DFT results

1. Ag: GFN1-xTB (tight binding) atomic volume 18.9 Å3/atom [experiment: volume 17.06 Å³/atom (diffraction)]
2. NbP [I41md], +3% uniaxial strain along [001], other dimensions held: GGA-PBE minimum optical phonon frequency ω$_{min}$ at the Γ point (imaginary modes negative) 173.3 1/cm
3. CaCd2Sb2 [P-3m1]: B3LYP (remark: doubtful: the step to a band edge, which was taken from another method's bands, may not hold here) calculated direct gap E$_{g}$,dir 1.166 eV
4. tetragonal ordered Si$_{0.5}$Ge$_{0.5}$ [#119]: GGA-PBEsol (remark: without LO-TO splitting) maximum zone-center phonon frequency (no LO-TO splitting) 259 1/cm [experiment: Si0.5Ge0.5 (diamond-type random alloy, Fd-3m): highest zone-centre phonon 490 cm⁻¹ (film, 300 K, Raman scattering)]
5. Ruddlesden–Popper Ba$_{3}$Zr$_{2}$O$_{7}$: GGA-PBEsol atomic volume 15.9 Å3/atom
6. anatase TiO2 [I41/amd]: vdW-DF2 effective mass of electrons 0.62 mₑ [experiment: electron mass 1 m_e (anatase, approximate)]
7. orthorhombic Sb$_{2}$Se$_{3}$ [#62]: PBE+D3 atomic volume 28.2 Å3/atom [experiment: volume 27.09 Å³/atom (diffraction)]
8. orthorhombic ordered SnS$_{0.5}$Se$_{0.5}$ [#31], +2% biaxial strain in the (010) plane: rev-vdW-DF2 maximum first-shell Sn–neighbour separation r$_{max}$ 2.814 Å, strain perpendicular to the (010) plane -1.078 %
9. trigonal Mg$_{2}$ZnO$_{3}$ [#164]: mBJ calculated energy band gap 5.02 eV
10. BaPd2Sb2 [P4/mmm]: r²SCAN ΔH$_{f}$ -0.78 eV per atom
11. tetragonal FeCo$_{2}$Ni$_{2}$ [#139]: EAM (force field) atomic volume 11.1 Å3/atom
12. tetragonal Mg$_{2}$CoGe$_{2}$O$_{7}$ [#113]: r²SCAN magnetization M 0.00 μB per atom
13. LaPt2GeGa [Pmm2]: DFT-LDA (remark: doubtful: it includes the strain energy of another functional's geometry) ΔH$_{f}$ -0.99 eV per atom
14. hexagonal NaSr$_{2}$AsI$_{2}$ [#187]: GGA-PBE calculated energy band gap 0.89 eV
15. Cd4ZnSe5 [I-4m2], +0.8% uniaxial strain along [001]: Stillinger-Weber (force field) strain energy E$_{s}$ 0.341 meV per atom, longitudinal stress in uniaxial tension (+) or compression (−) 0.519 GPa
16. Sr2BiNbO6 [P4/mmm]: GGA-PBE hole conductivity effective mass (directional harmonic mean) 0.205 mₑ